Calculated properties

GGA-PBEsol predicts that a neutral Sn vacancy defect in SnGe3 [R3m] (28-atom supercell) has a density of states within about 0.4 eV of the Fermi level of 0.258 states/eV per atom.

GGA-PBE predicts that the (110) surface of rock-salt InSe [Fm-3m] (10.5 Å film) has a surface energy of 0.23 J/m2.

GGA-PBE gives Pt3Pd3Si2Ge [Pm] (remark: doubtful: it includes the strain energy of another functional's geometry) a formation energy of -0.61 eV/atom.

RPBE predicts that a (110)-cut slab of AlCo (around 8 angstroms thick, outermost aluminum swapped out for germanium) has a density of states within about 0.2 eV of the Fermi level of 0.626 states/eV per atom.

r²SCAN+D3(BJ) predicts that a neutral S vacancy defect (site 4 of 4) in WMo3S8 [Imm2] (24-atom host supercell, chemical potentials taken from the elemental phases) has a formation energy of 3.54 eV.

r²SCAN predicts that an isolated sheet of Bi2SSeTe has a mean electron effective mass of 0.13 m_e.

GGA-PBE predicts that an isolated sheet of MoS2 has an electron affinity of 4.28 eV.

PBE+D3(BJ) gives the B1 LiCl (110) surface (t_film = 3.6 Å) (remark: doubtful: it includes the strain energy of another functional's geometry) a surface energy of 0.41 J/m2.

GGA-PBEsol predicts that GaAl3O6 [R3] has a highest zone-centre vibration of the computed cell of 717.8 cm⁻¹.

HSE06@PBE gives the PtCs2C2 (11-20) surface [P-3m1] (t_film = 11.2 Å) an electron affinity of 0.98 eV.

GGA-PBE gives WSBr [F-43m] a computed widest gap near the Fermi level of 0.907 eV and a computed gap between filled and empty levels of 0.907 eV.

HSE06@PBE predicts that the ZnMg3O4 (100) surface [I4/mmm] (t_film = 10.7 Å) has a computed band gap of 4.01 eV.

PBE0@PBE predicts that ZnMgSiO4 [I2_12_12_1] has a computed widest gap near the Fermi level of 6.110 eV and a computed gap between filled and empty levels of 6.110 eV.

r²SCAN predicts that a neutral Sr vacancy defect (next to 3 Se and 3 Te) in Sr3SeTe2 [P-6m2] (24-atom supercell) (remark: doubtful: the moment doesn't fit the electron count, so bands are partly filled on this k-mesh) has a net spin moment of the cell of 1.442 μB and a largest spin moment on one atom of 0.190 μB.

HSEsol predicts that an isolated sheet of GeSe has an electron affinity of 3.27 eV.

rev-vdW-DF2 predicts that a substitutional As impurity at the Si site in Al3Ba3SiGe2 [R32] (1 out of 4) (remark: doubtful: it includes the strain energy of another functional's geometry) has a substitution energy of -0.64 eV.

rSCAN gives anti-Ruddlesden-Popper Ca4Sb2O [I4/mmm] a hole mass (harmonic mean over directions) of 0.291 m_e.

r²SCAN predicts that a substitutional Nb impurity at the Zr site (site 2 of 3) in Zr3LaSi4 [Pm] (with 16.7% niobium and -0.75% equibiaxial strain parallel to (001) in the ordered crystal's frame) has a density of states within about 0.4 eV of the Fermi level of 0.396 states/eV per atom.

GGA-PBEsol gives Bi substituting for Si (next to 2 Ge and 2 Si) in Si3Ge [P-4m2] (1 in 24) a lattice constant a of 3.911 Å, a lattice constant c of 5.543 Å, a mean distance from the doped site to its 4 nearest neighbours of 2.671 Å and a change in volume per atom of 2.066 %.

rev-vdW-DF2 predicts that a (111) film of ScIr3 (about 9 Å thick, with La for the outermost Sc) (remark: doubtful) has a density of states within about 0.2 eV of the Fermi level of 0.825 states/eV per atom.

MACE-MPA-0 (machine-learned potential) predicts that Ga4Al2AsP5 [P1] has a bulk modulus of 84 GPa.

WC gives the (11-20) surface of Zn2STe [R3m] (6.1 Å film) an electron affinity of 3.73 eV.

PET-OMat-S+D3(BJ) (machine-learned potential) predicts that La3LuN4 [Pm-3m] (remark: doubtful: the cell and its end members may not have kept one structure) has an energy of mixing from LuN and LaN in the Fm-3m structure of 116.1 meV/atom.

GGA-PBE gives the SnZnN2 (100) surface [Pca2_1] (t_film = 8.9 Å) a surface energy of 1.10 J/m2.

GGA-PBEsol predicts that a neutral Si vacancy defect in GeSiO4 [C2] (36-atom supercell) has a net spin moment of the cell of 2 μB and a largest spin moment on one atom of 0.587 μB.

GGA-PBE predicts that a neutral N vacancy defect (site 1 of 2) in β-Ge3N4 (in the nitrogen-rich limit, using a cell of 28 atoms) has a formation energy of 2.38 eV.

r²SCAN gives SnGeSi4 [P2_1] a lattice constant a of 5.668 Å, a lattice constant b of 5.657 Å and a lattice constant c of 8.941 Å.

GGA-PBEsol gives F substituting for O (2-fold site) in Cs2SrV4O12 [P4/mmm] (4.17% F) a net spin moment of the cell of 1 μB and a largest spin moment on one atom of 0.355 μB.

r²SCAN gives Al2GaInP4 [R3m] a computed smallest direct gap of 1.758 eV.

LDA gives LiAlO2 [P41212] a hole mass (harmonic mean over directions) of 2.500 m_e.

MACE-MPA-0 (machine-learned potential) gives the CuS (001) surface [Cmcm] (t_film = 5.3 Å) a surface energy of 0.21 J/m2.

HSE gives half-Heusler PtYSb a computed band gap of 0.78 eV. When it is measured, the band gap is 0.16 eV (high-temperature resistivity).